Calculated properties

compound & symmetry & system & observed & method & result \\
\hline
HNa3S & Pm-3m & - & - & PET-OMat-S (machine-learned potential) & E_form -0.7 eV per atom \\
Ti2Ta3 & R-3m & - & - & LDA & N(E) within ~0.2 eV of EF 1.648 states/eV per atom \\
AlLaLi2Te4 & P2/m & - & - & PET-MAD-S 1.6 (machine-learned potential) & E_form -1.1 eV per atom \\
alpha-N2SZr2 & - & -1.6% axial strain in the [0001] direction & N2SZr2 (P63/mmc): optical gap = 2.9 eV (film, nanostructure, 99 nm, ellipsometry) & r²SCAN & calculated E_gap 0.9 eV \\
AsGa2P & Pmc21 & - & - & PBEsol & lowest zone-centre optic mode frequency (negative when imaginary) 58.37 1/cm \\
CuGdO2 & P63/mmc & -1% isotropic strain within the (0001) plane & - & PBEsol & largest on-site spin moment 6.839 μ_B; strain energy 1.822 meV per atom; average of the two in-plane principal stresses (tension taken as positive) -1.876 GPa \\
Ge2HfO8Si & I-4m2 & - & - & PET-OMat-S (machine-learned potential) & second-order elastic constant C44 27.61 GPa; VRH Poisson's ratio 0.357; polycrystalline longitudinal sound velocity 6.411 km/s; speed of sound (shear waves, polycrystal) 3.022 km/s; Debye characteristic temperature from elastic data 456.6 K \\
AgCuSc2Se4 & I-42m & - & - & HSE06 & calculated smallest direct gap 2.354 eV \\